Calculated properties

Formula & Symmetry & Case & Theory & Result & experiment \\
\hline
VTiCN & R3m & at p = 5 GPa & AM05 & density of states within about 0.2 eV of the Fermi level 0.400 states/eV per atom; mean Fermi velocity 4.479 10⁵ m/s & - \\
zirconium orthogermanate (ZrGeO4) & Cmmm & - & PBEsol & volume 11.1 Å³ per atom & ZrGeO4 (I41/a): volume 10.41 Å³/atom (diffraction) \\
In2Al2N3Sb & Pm & - & SOGGA11 & formation energy -0.15 eV per atom & - \\
TiNi2 & Fd-3m & ε_[001] = +0.8%, uniaxial & r²SCAN & lowest optical phonon at the zone centre (negative if imaginary) -31.51 cm⁻¹ & - \\
La4NiPt3Si4 & C2 & at p = 1.5 GPa & r²SCAN+rVV10+SOC & volume 21.2 Å³ per atom & - \\
Al4GeO8 & C2/m & - & SevenNet-l3i5 (machine-learned potential) & formation energy -2.70 eV per atom & - \\
Al4P2AsSb & R3m & - & PBEsol & elastic constant C33 142.5 GPa; elastic constant C44 33.30 GPa; Poisson's ratio (Hill average) 0.272; Vickers hardness (empirical estimate) 5.835 GPa; longitudinal speed of sound in a polycrystal 6.116 km/s; transverse speed of sound in a polycrystal 3.421 km/s & - \\
InCuSn & F-43m & - & HSE06 & density of states within about 0.2 eV of the Fermi level 0.322 states/eV per atom; mean Fermi velocity 13.16 10⁵ m/s; shear modulus (Hill average) 24.88 GPa; Young's modulus (Hill average) 66.10 GPa; elastic constant C11 100.5 GPa; elastic constant C12 46.16 GPa & - \\